| crystal | space group | case | experiment | method | result |
|---|---|---|---|---|---|
| ordered CdSe₀.₅S₀.₅ | I-42d | temperature: 300, grain: 50 | - | r2SCAN meta-GGA | κph ∥ c (300 K, BTE, r2SCAN) 7.63 W/(m K); bulk-normalised phonon thermal conductivity κph/κph,bulk at grain size d = 50 nm and T = 300 K (r2SCAN) 30 % |
| YGeSbTe₄ | Pnma | temperature: 300 | - | r2SCAN+rVV10 | κph ∥ c (300 K, BTE, r2SCAN) 0.72 W/(m K) |
| AlTaO₄ | I4₁md | temperature: 300 | AlTaO4 (C2/m): thermal conductivity = 3.9 W/(m K) (polycrystal, 94.5% dense, 298 K, laser flash with DSC heat capacity) | r2SCAN meta-GGA | κph ∥ c (300 K, BTE, r2SCAN) 10.62 W/(m K) |
| AlSb | P63mc | temperature: 300 | AlSb (zincblende, F-43m): thermal conductivity = 57 W/(m K) (298 K) | r2SCAN+rVV10 | κph ∥ c (300 K, BTE, r2SCAN) 33.40 W/(m K) |
| Sn₁₇Ge₆ | I-43m | temperature: 300 | - | r2SCAN meta-GGA | κph ∥ c (300 K, BTE, r2SCAN) 7.48 W/(m K) |
| InGeSe | R-3m | - | - | r2SCAN+rVV10 | κph ∥ c (300 K, BTE, r2SCAN) 1.93 W/(m K); phonon mean free path at 50% cumulative lattice thermal conductivity at 300 K (BTE, r2SCAN) 94.8 nm; fractional four-phonon contribution to the inverse lifetime of heat-carrying phonons at 300 K from Boltzmann transport theory at the r2SCAN level 12.9 % |
| NaAlO₂ | P6₃/mmc | temperature: 300, grain: 20 | - | r2SCAN meta-GGA | κph ∥ c (300 K, BTE, r2SCAN) 13.17 W/(m K) |
| ordered Ge₀.₅Si₀.₅O₂ | Cmmm | temperature: 300, grain: 20 | - | r2SCAN meta-GGA | κph ∥ c (300 K, BTE, r2SCAN) 67.64 W/(m K) |
| zinc-blende GaN | F-43m | temperature: 300, grain: 2 | GaN (P63mc): thermal conductivity = 2 W/(cm K), or 200 W/(m K) (single crystal, 1e+18 carriers per cm³, along c, 298 K, n-type, laser flash) | r2SCAN meta-GGA | κph ∥ c (300 K, BTE, r2SCAN) 223.79 W/(m K) |
| hafnon (HfSiO₄) | - | temperature: 300 | thermal conductivity = 11 W/(m K) (polycrystal, 295 K) | r2SCAN meta-GGA | κph ∥ c (300 K, BTE, r2SCAN) 22.13 W/(m K); r2SCAN-calculated κph/CLTE at T = 300 K 7.24 MW/m |
| CdGe4Si4S | R3m | temperature: 300 | - | r2SCAN meta-GGA | κph ∥ c (300 K, BTE, r2SCAN) 6.88 W/(m K); lattice thermal conductivity enhancement on isotopic purification at 300 K (r2SCAN) 19.2 % |
| ScTi₄Ni₄CuGe₅ | I-4 | temperature: 300 | - | r2SCAN meta-GGA | κph ∥ c (300 K, BTE, r2SCAN) 16.44 W/(m K); lattice thermal conductivity enhancement on isotopic purification at 300 K (r2SCAN) 6.5 % |
| Zn₃InAsSe₃ | Pmm2 | temperature: 300 | - | r2SCAN meta-GGA | κph ∥ c (300 K, BTE, r2SCAN) 9.72 W/(m K) |
| zinc-blende GeC | F-43m | temperature: 300 | - | r2SCAN+rVV10 | κph ∥ c (300 K, BTE, r2SCAN) 290.98 W/(m K) |
| delafossite CuGaO₂ | R-3m | temperature: 300 | - | r2SCAN meta-GGA | κph ∥ c (300 K, BTE, r2SCAN) 42.15 W/(m K) |
| LiLa₂O₂(AsO₄) | P-1 | temperature: 300 | - | r2SCAN meta-GGA | κph ∥ c (300 K, BTE, r2SCAN) 3.15 W/(m K) |
| Ba₂Ge₄Te₃Se₇ | R32 | temperature: 300 | - | r2SCAN+rVV10 | κph ∥ c (300 K, BTE, r2SCAN) 0.22 W/(m K) |
| K₄ZnBi₂ | R-3m | temperature: 300 | - | r2SCAN+rVV10 | κph ∥ c (300 K, BTE, r2SCAN) 0.78 W/(m K) |
| Tl8Cd3Zn9Te16 | P2 | temperature: 300 | - | r2SCAN meta-GGA | κph ∥ c (300 K, BTE, r2SCAN) 0.43 W/(m K) |
| MgO | P63/mmc | temperature: 300 | MgO (Fm-3m): thermal conductivity = 38 W/(m K) (polycrystal, 311 K, spectroscopically pure) | r2SCAN meta-GGA | κph ∥ c (300 K, BTE, r2SCAN) 20.05 W/(m K); lattice thermal conductivity enhancement on isotopic purification at 300 K (r2SCAN) 11.9 % |
| Cu₆Cd₃Sb₄S₁₂ | R3 | temperature: 300 | - | r2SCAN meta-GGA | κph ∥ c (300 K, BTE, r2SCAN) 2.52 W/(m K) |
| ThRu₄As₁₀P₂ | C2/m | temperature: 300 | - | r2SCAN meta-GGA | κph ∥ c (300 K, BTE, r2SCAN) 5.45 W/(m K) |
| Zn2AuGaTe4 | I-42m | temperature: 300 | - | r2SCAN meta-GGA | κph ∥ c (300 K, BTE, r2SCAN) 1.25 W/(m K) |
| rutile GeO₂ | - | temperature: 300, grain: 20 | GeO2 (P42/mnm): thermal conductivity = 52.9 W/(m K) (film, 1100 nm, along c, 300 K, time-domain thermoreflectance) | r2SCAN meta-GGA | κph ∥ c (300 K, BTE, r2SCAN) 62.23 W/(m K) |
| RbSnBi | C222₁ | temperature: 300 | - | r2SCAN meta-GGA | κph ∥ c (300 K, BTE, r2SCAN) 0.25 W/(m K) |
| BeInAsTe | R3m | temperature: 300 | - | r2SCAN+rVV10 | κph ∥ c (300 K, BTE, r2SCAN) 16.22 W/(m K); increase in lattice thermal conductivity on isotopic purification at 300 K (dispersion-corrected r2SCAN) 4.0 % |
| MgGeP₂ | P-4m2 | temperature: 300 | - | r2SCAN meta-GGA | κph ∥ c (300 K, BTE, r2SCAN) 22.56 W/(m K) |
| Rb₂TlGaSn₄ | Cc | temperature: 300 | - | r2SCAN meta-GGA | κph ∥ c (300 K, BTE, r2SCAN) 0.52 W/(m K) |
| ordered Hg₀.₅Cd₀.₅Te | I-42d | temperature: 300 | - | r2SCAN meta-GGA | κph ∥ c (300 K, BTE, r2SCAN) 0.90 W/(m K) |
| RbTlIn₂Se₄ | P4/nbm | temperature: 300 | - | r2SCAN+rVV10 | κph ∥ c (300 K, BTE, r2SCAN) 1.13 W/(m K) |
| Be₂SiS₄ | P2₁ | temperature: 300 | - | r2SCAN+rVV10 | κph ∥ c (300 K, BTE, r2SCAN) 9.47 W/(m K) |
| MgBe2P2 | P-3m1 | temperature: 300 | - | r2SCAN meta-GGA | κph ∥ c (300 K, BTE, r2SCAN) 11.04 W/(m K) |